Calculated properties

GGA-PBEsol run on monoclinic Ca₂N₂S (space group C2/c), ε_[010] = +1.6%, uniaxial finished: volume per atom = 17 A^3/atom
DD-r2SCANH run on trigonal ZnCdMgO₃ (space group P3m1), ε_[1-100] = -0.75%, uniaxial finished: calculated direct gap E_g,dir = 2.288 eV
r2SCAN meta-GGA run on tetragonal Ga₃Sc₅N₈ (space group P4mm) finished: formation energy = -1.4 eV per atom
r2SCAN+rVV10 run on MgScRh (space group I4mm) (remark: doubtful) finished: DOS within ~0.2 eV of E_F = 0.246 states/eV per atom, avg. Fermi velocity v_F = 2.727 10⁵ m/s, intraband plasma frequency ω_p (E ∥ c) = 2.048 eV, (ρλ)_c = 45.43 10⁻¹⁶ Ω m²
r2SCAN meta-GGA run on tetragonal InCsSe₂ (space group I-4m2) finished: lowest zone-centre optic mode frequency (negative when imaginary) = 55.02 1/cm
DFT-LDA run on rhombohedral BiAsSeTe₂ (space group R-3m) (remark: doubtful: it includes the strain energy of another functional's geometry) finished: formation energy = -0.1 eV per atom
HSE06+D3 run on BS (space group Fmm2) finished: calculated energy gap = 2.9 eV [measured: BS (rhombohedral (r-BS), R-3m): optical gap 3.1 eV (powder, absorption onset at 400 nm, p-type, UV-vis absorption)]
DFT-LDA run on InS (space group Pnnm), -1.5% biaxial strain in the (010) plane (remark: doubtful: it relaxed to a cell whose proportions differ from the given one's by over 8%) finished: calculated energy gap = 0.4 eV [measured: unstrained InS (Pnnm): band gap 1.9 eV (single crystal, 300 K, optical measurements)]
GFN1-xTB (tight binding) run on trigonal Zr₃S₂Se₄ (space group P-3m1), biaxial ε_∥ = -1%, (0001) plane (remark: doubtful: it relaxed to a cell whose proportions differ from the given one's by over 8%; without LO-TO splitting) finished: highest phonon wavenumber at q = 0 (without LO–TO splitting) = 277 1/cm
GGA-PBEsol run on tetragonal CuAgBa₂S₄ (space group P4/mmm) finished: incompressibility = 57 GPa
vdW-DF2 run on monoclinic ZrBaAs₂O₈ (space group C2/m) finished: volume per atom = 17 A^3/atom
DFT-LDA run on orthorhombic Ni₂Al₃ (space group Immm) finished: DOS within ~0.2 eV of E_F = 0.425 states/eV per atom
PET-OMat-S (machine-learned potential) run on corundum V2O3 (space group R-3c) (remark: doubtful: it relaxed to a cell whose proportions differ from the given one's by over 8%) finished: volume per atom = 11 A^3/atom [measured: volume 9.86 Å³/atom (diffraction)]
rVV10 run on monoclinic CdCa₂I₂Br₄ (space group C2/m) finished: m_e* = 0.35 m₀
GGA-PBEsol run on tetragonal GaNiMo (space group I4mm) finished: ρ × λ (directional average) = 9.479 10⁻¹⁶ Ω m², basal-plane ρλ = 8.399 10⁻¹⁶ Ω m², (ρλ)_c = 12.76 10⁻¹⁶ Ω m², ν (Hill average) = 0.338, longitudinal acoustic velocity (polycrystalline average) = 5.714 km s⁻¹, speed of sound (shear waves, polycrystal) = 2.829 km s⁻¹
r2SCAN+rVV10 run on WOF3 (space group Cmcm), +2.4% biaxial strain in the (100) plane, other dimensions held finished: lowest zone-centre optic mode frequency (negative when imaginary) = 102.6 1/cm